Calculated properties

compound & symmetry & system & theory & remark & result & experiment \\
\hline
WTiC & P3m1, no. 156 & biaxially strained by +2% in the (10-10) plane & TPSS & doubtful & density of states within about 0.2 eV of the Fermi level 0.284 states/eV per atom & - \\
ZrHfCN & Cm, no. 8 & - & DFT-PBEsol & - & density 10.19 g/cm³; mean distance to the nearest neighbour 2.282 Å & - \\
SnZrPb2Se6 & Cm, no. 8 & [100], [010] shear strain component = +0.75% & PBE0@PBE & - & calculated band gap 2.04 eV & - \\
TiO2(B) & - & biaxially strained by +1.2% in the (010) plane & DFT-PBEsol & doubtful & mean electron effective mass 1.94 m_e & unstrained TiO2 (anatase, I41/amd): electron mass 1 m_e (smallest effective mass, slightly oxygen-deficient) \\
AgCuHgI4 & P222 & -2% biaxial strain in the (001) plane & DFT-PBE & - & lattice constant a 6.149 Å; lattice constant b 6.291 Å; lattice constant c 6.695 Å; density 5.640 g/cm³; mean distance to the nearest neighbour 2.695 Å; shortest distance from Ag to its first shell of neighbours 2.856 Å & - \\
SbNiO3 & R3, no. 146 & - & DFT-PBE & - & formation energy -0.98 eV/atom & - \\
InAl2As2Bi & P3m1, no. 156 & - & DFT-PBEsol & - & calculated band gap 0.00 eV & - \\
AlGa2N3 & P3m1, no. 156 & [1-100], [0001] shear strain component = +6.75% & PBE0@PBE & - & calculated band gap 3.90 eV & AlGa2N3 (alloy, P63mc): band gap 4.09 eV (film, photoluminescence peak) \\